{"compound": "orthorhombic Ti₂VO₄", "space_group": "Fdd2", "method": "r²SCAN+U", "remark": "without LO-TO splitting", "top optical phonon [cm⁻¹]": 620}
{"compound": "Zn4BeS5", "space_group": "I-4m2", "method": "r2SCAN meta-GGA", "remark": "without LO-TO splitting", "top optical phonon [cm⁻¹]": 564}
{"compound": "rhombohedral YBi₂FeO₆", "space_group": "R3", "method": "r²SCAN+U", "remark": "without LO-TO splitting", "top optical phonon [cm⁻¹]": 635}
{"compound": "monoclinic LiGaW₂O₈", "space_group": "P2/c", "method": "r2SCAN meta-GGA", "remark": "without LO-TO splitting", "top optical phonon [cm⁻¹]": 997}
{"compound": "cubic CaFe₃Ti₄O₁₂", "space_group": "Im-3", "method": "r²SCAN+U", "remark": "has imaginary modes; without LO-TO splitting", "top optical phonon [cm⁻¹]": 748}
{"compound": "Ba2AgCuTe2F2", "space_group": "P-4m2", "method": "r2SCAN meta-GGA", "remark": "without LO-TO splitting", "top optical phonon [cm⁻¹]": 245}
{"compound": "Pb2CdBr6", "space_group": "P-3", "method": "r²SCAN+rVV10", "remark": "without LO-TO splitting", "top optical phonon [cm⁻¹]": 142}
{"compound": "tetragonal RbBa₄Sb₃O", "space_group": "I4/mcm", "method": "r²SCAN+rVV10", "remark": "without LO-TO splitting", "top optical phonon [cm⁻¹]": 296}
{"compound": "double perovskite Sr₂CaIrO₆", "method": "r2SCAN meta-GGA", "remark": "without LO-TO splitting", "top optical phonon [cm⁻¹]": 751}
{"compound": "hexagonal RuBr₃", "space_group": "P6₃/mcm", "method": "r²SCAN+rVV10", "remark": "without LO-TO splitting", "top optical phonon [cm⁻¹]": 243}
{"compound": "CdZnCo2F8", "space_group": "Cmmm", "method": "r²SCAN+U", "remark": "without LO-TO splitting", "top optical phonon [cm⁻¹]": 509}
{"compound": "RbCaBr3", "space_group": "Pnma", "method": "r²SCAN+rVV10", "remark": "without LO-TO splitting", "top optical phonon [cm⁻¹]": 221}
{"compound": "triclinic Cd(H₂PO₃)₂·H₂O", "space_group": "P-1", "method": "r²SCAN+rVV10", "remark": "without LO-TO splitting", "top optical phonon [cm⁻¹]": 3609}
{"compound": "LaZr2F11", "space_group": "Ibam", "method": "r2SCAN meta-GGA", "remark": "without LO-TO splitting", "top optical phonon [cm⁻¹]": 640}
{"compound": "LiMnO(AsO4)", "space_group": "P-1", "method": "r²SCAN+U", "remark": "without LO-TO splitting", "top optical phonon [cm⁻¹]": 886}
{"compound": "tetragonal LaRu₂Si₂", "space_group": "I4/mmm", "method": "r2SCAN meta-GGA", "remark": "without LO-TO splitting", "top optical phonon [cm⁻¹]": 395}
{"compound": "monoclinic ZrTe₅", "space_group": "Cm", "lab value": "ZrTe5 (Cmcm): highest zone-centre phonon 235 cm⁻¹ (film, Raman)", "method": "r²SCAN+rVV10", "remark": "without LO-TO splitting", "top optical phonon [cm⁻¹]": 220}
{"compound": "YRhTe", "space_group": "F-43m", "method": "r2SCAN meta-GGA", "remark": "without LO-TO splitting", "top optical phonon [cm⁻¹]": 184}
{"compound": "rhombohedral AgMgF₃", "space_group": "R-3c", "method": "r2SCAN meta-GGA", "remark": "has imaginary modes; without LO-TO splitting", "top optical phonon [cm⁻¹]": 502}
{"compound": "CrHf3Se8", "space_group": "R-3m", "method": "r²SCAN+rVV10", "remark": "without LO-TO splitting", "top optical phonon [cm⁻¹]": 249}
{"compound": "rhombohedral GdOF", "space_group": "R-3m", "method": "r2SCAN meta-GGA", "remark": "without LO-TO splitting", "top optical phonon [cm⁻¹]": 474}
{"compound": "D019 Co3Pt", "space_group": "P63/mmc", "method": "r2SCAN meta-GGA", "remark": "without LO-TO splitting", "top optical phonon [cm⁻¹]": 264}
{"compound": "tetragonal BaHBr", "space_group": "P4/nmm", "method": "r²SCAN+rVV10", "remark": "without LO-TO splitting", "top optical phonon [cm⁻¹]": 873}
{"compound": "β-Ag₂MoO₄", "lab value": "highest zone-centre phonon 873 cm⁻¹ (powder, micro-Raman)", "method": "r2SCAN meta-GGA", "remark": "without LO-TO splitting", "top optical phonon [cm⁻¹]": 866}